Task: estimate the r²SCAN+U result for LiFeSi$_{2}$O$_{6}$ (#15).
Answer: bulk modulus 120 GPa

Q: What does the Bethe-Salpeter equation (on r²SCAN's bands) give for In$_{2}$C$_{4}$As$_{2}$N$_{2}$H$_{16}$S$_{7}$ (#15)?
A: The binding energy of the lowest singlet exciton by the Bethe-Salpeter equation is 0.898 eV, the height of the lowest singlet exciton above the lowest triplet is 397.4 meV and the separation of the lowest singlet from the first that isn't dark is 41 meV.

Q: What does DFT (r2SCAN) give for NiSb2O6 (P42/mnm)?
A: The bulk modulus is 203 GPa.

Q: What does DFT (r2SCAN) give for magnesium germanium phosphide (#122)?
A: The mean linear thermal expansion at 300 K in the full quasi-harmonic approximation by r2SCAN is 4.8 10⁻⁶/K, the share of the positive part of the expansion at 300 K that modes with a negative Grüneisen parameter cancel, by r2SCAN is 23 %, the lowest thermal expansion in any direction at 300 K by r2SCAN is 0.3 10⁻⁶/K and the highest thermal expansion in any direction at 300 K by r2SCAN is 6.9 10⁻⁶/K.

Task: estimate the DFT (PBEsol) result for ferroelectric lithium tantalate (temperature: 300).
Answer: lattice thermal conductivity along c at 300 K by the Boltzmann equation in PBEsol 7.11 W/(m K)
Experiment gives LiTaO3 (R3c) a thermal conductivity of 4.2 W/(m K) (single crystal).

Q: What does the Boltzmann equation for a metal (r²SCAN, scaled by Ziman's formula, with PBEsol's spin-orbit correction) give for Y$_{2}$PPo (#141) (spin-orbit: if heavy)?
A: The phonon-limited resistivity at 77 K by Ziman's formula in r2SCAN, with any correction for spin-orbit coupling is 9.58 μΩ cm.

Task: estimate the r²SCAN, with independent particles result for W3P (I-42m) (gap: HSE06).
Answer: thickness for an optical density of 3 at 193 nm 43 nm, film's refractive index n at 193 nm 2.21 and film's extinction coefficient k at 193 nm 2.40

Q: What does hybrid DFT (HSE06) give for platinum diselenide (#164)?
A: The calculated band gap is 0.85 eV.
In the lab, PtSe2 (1T, P-3m1) shows a band gap of 0.62 eV (film, bilayer, scanning tunneling spectroscopy).

Q: What does DFT (r2SCAN) give for Hf2GeSi3 (C2221)?
A: The volume is 16.4 Å³ per atom.

Task: estimate the DFT (r2SCAN) result for intermetallic Sr$_{4}$TlSn$_{3}$ (#25).
Answer: spin polarisation of the current, negative for the minority spin 0.00 %, lowest plasma frequency of any direction 0.68 eV, highest plasma frequency of any direction 3.13 eV, resistivity times mean free path 55.5 10⁻¹⁶ Ω m², resistivity times mean free path, along the best axis 27.8 10⁻¹⁶ Ω m² and resistivity times mean free path, along the worst axis 355.9 10⁻¹⁶ Ω m²

Q: What does MPB, on r²SCAN with the gap of G₀W₀@r²SCAN give for scheelite-type BaWO4 (I41/a) (gap: G0W0, wavelength: 450, height: 90)?
A: The least pitch of two waveguides at 450 nm is 1057 nm.

Q: What does r²SCAN+rVV10 give for the (001) surface of SrRhBi2 (Immm)?
A: The surface energy is 0.72 J/m².

Q: What does TASK give for AgCd2AlTe4 (I-42m)?
A: The calculated excess of the least direct gap over the band gap in TASK is 0.00 eV.

Task: estimate the DFT (r2SCAN) result for the copper indium sulfide Cu$_{2}$InS$_{3}$ (#43).
Answer: shear modulus 26 GPa and Young's modulus 70 GPa

Q: What does r²SCAN+rVV10 give for PbB4O7 (Pmn21)?
A: The lattice thermal conductivity along a at 300 K by the Boltzmann equation in r2SCAN is 7.89 W/(m K), the lattice thermal conductivity along b at 300 K by the Boltzmann equation in r2SCAN is 11.42 W/(m K), the lattice thermal conductivity along c at 300 K by the Boltzmann equation in r2SCAN is 11.74 W/(m K), the free path beyond which half of the heat is carried at 300 K by the Boltzmann equation in r2SCAN is 14.4 nm, the mean lattice thermal conductivity with one isotope of each element at 300 K by the Boltzmann equation in r2SCAN is 10.59 W/(m K) and the share of the heat-carrying phonons' scattering that is by four-phonon collisions at 300 K by the Boltzmann equation in r2SCAN is 9.0 %.

Task: estimate the DFT (PBEsol) result for Sc2CoIn (P4/mmm) (remark: the magnetic order is undecided).
Answer: largest atomic moment 0.71 μB, magnetisation 0.08 T, size of the spin polarisation at Fermi level 16 % and lead of parallel spins over the best other order 4 meV per magnetic atom

Q: What does DFT (r2SCAN) give for KGdS4 (P4/nbm)?
A: The density is 3.81 g/cm³, the energy above competing phases is 14 meV/atom and the cohesive energy is 4.20 eV/atom.

Task: estimate the DFT (r2SCAN) result for indium vanadate (#63).
Answer: highest vibration at Γ, without the longitudinal shift 943 cm⁻¹, strongest Raman line between 700 and 1400 cm⁻¹ 930 cm⁻¹, scattering efficiency of the strongest Raman line between 700 and 1400 cm⁻¹ 254.0 10⁻⁹ per cm and steradian, share of the strongest Raman line between 700 and 1400 cm⁻¹ in the spectrum's area 33 % and scattering efficiency of all the Raman lines between 700 and 1400 cm⁻¹, longitudinal ones aside 340.7 10⁻⁹ per cm and steradian
As measured, it has a highest zone-centre phonon of 918 cm⁻¹ (Raman).

Q: What does DFT (r2SCAN) give for A15 Zr$_{3}$Au?
A: The density is 9.35 g/cm³, the energy above competing phases is -37 meV/atom, the cohesive energy is 5.50 eV/atom and the states at Fermi level is 0.92 per eV per atom.

Task: estimate the hybrid DFT (HSE06) result for the silver mercury aluminum sulfide AgHg$_{2}$AlS$_{4}$ (#121).
Answer: least vertical distance from the electrons' band to the next, near its edge, in HSE06, up to 5 eV 2.75 eV

Task: estimate the DFT (r2SCAN) result for the molybdenum boride Mo$_{3}$B$_{2}$ (#127).
Answer: plasma energy in r2SCAN 5.80 eV, resistivity at 300 K of a square wire 8 nm wide in r2SCAN 29.3 μΩ cm, phonon-limited resistivity at 77 K by Ziman's formula in r2SCAN 2.14 μΩ cm, Drude lifetime of the electrons at 300 K in r2SCAN 6.7 fs, rise of the phonon-limited resistivity with temperature at 300 K in r2SCAN 0.406 % per K and ratio of the highest to the lowest resistivity by direction in r2SCAN 1.46

Task: estimate the Boltzmann equation in r²SCAN+D4 result for aluminum monotelluride (#160).
Answer: share of the lattice thermal conductivity that is tunnelling between modes at 300 K by the Boltzmann equation in r2SCAN 0.08 %, mean lattice thermal conductivity in r2SCAN with dispersion forces at 300 K 17.1 W/(m K), mean width of the phonons, as a share of their frequency, at 300 K by the Boltzmann equation in r2SCAN 0.47 %, lattice thermal conductivity in its worst direction at 300 K by the Boltzmann equation in r2SCAN 1.29 W/(m K) and ratio of the best direction's lattice thermal conductivity to the worst's at 300 K by the Boltzmann equation in r2SCAN 19.39

Q: What does Boltzmann equation in r²SCAN give for ordered Mg$_{0.2}$Hg$_{0.8}$Te (#119) (remark: without scattering by electrons)?
A: The ratio of the best direction's lattice thermal conductivity to the worst's at 300 K by the Boltzmann equation in r2SCAN is 1.32, the lattice thermal conductivity in its worst direction at 300 K by the Boltzmann equation in r2SCAN is 0.60 W/(m K) and the mean lattice thermal conductivity at 300 K by the Boltzmann equation in r2SCAN is 0.72 W/(m K).

Task: estimate the DFT (r2SCAN) result for the lanthanum cobalt antimonide LaCoSb$_{2}$ (#129).
Answer: width of the hyperbolic range of photon energy 0.00 eV, chroma C* 3, lightness L* 73.2, redness a* 0.00, yellowness b* 3 and least plasma energy over polarisations 1.19 eV

Q: What does DD-r²SCANH with spin-orbit coupling give for KCuS (Pnma)?
A: The calculated band gap is 3.95 eV.

Q: What does r²SCAN+rVV10 give for the Rb$_{5}$AsS$_{4}$Br$_{2}$ (120) surface (#38)?
A: The surface energy is 0.27 J/m².

Q: What does hybrid DFT (HSE06) give for n = 2 Ruddlesden–Popper Sr$_{3}$Ti$_{2}$O$_{7}$ (temperature: 300)?
A: The lattice thermal conductivity in its best direction at 300 K by the Boltzmann equation in HSE06 is 5.35 W/(m K), the mean lattice thermal conductivity with one isotope of each element at 300 K by the Boltzmann equation in HSE06 is 4.45 W/(m K), the share of the heat-carrying phonons' scattering that is by four-phonon collisions at 300 K by the Boltzmann equation in HSE06 is 15.9 %, the free path beyond which half of the heat is carried at 300 K by the Boltzmann equation in HSE06 is 2.8 nm, the lattice thermal conductivity along a at 300 K by the Boltzmann equation in HSE06 is 5.35 W/(m K) and the lattice thermal conductivity along b at 300 K by the Boltzmann equation in HSE06 is 5.35 W/(m K).

Q: What does DFT (PBEsol) give for LaSc4Pd5 (P4/mmm)?
A: The phonon-limited resistivity at 300 K is 18.9 μΩ cm.

Task: estimate the r²SCAN+rVV10 result for rock-salt HfC (Fm-3m).
Answer: formation energy -1.12 eV per atom
In the lab, HfC (Fm-3m) shows a formation enthalpy of -230.3 kJ/mol (B1, 298 K).

Q: What does r²SCAN+rVV10 give for the silver niobium sulfide AgNbS$_{2}$ (#194)?
A: The shear modulus is 34 GPa and the Young's modulus is 92 GPa.

Q: What does DFT (r2SCAN) give for Li2Sr3Nb4O13 (I4/mmm)?
A: The formation energy is -3.01 eV per atom.

Q: What does DFT (r2SCAN) give for the L12 Fe$_{3}$Ge (221) surface?
A: The work function is 4.30 eV.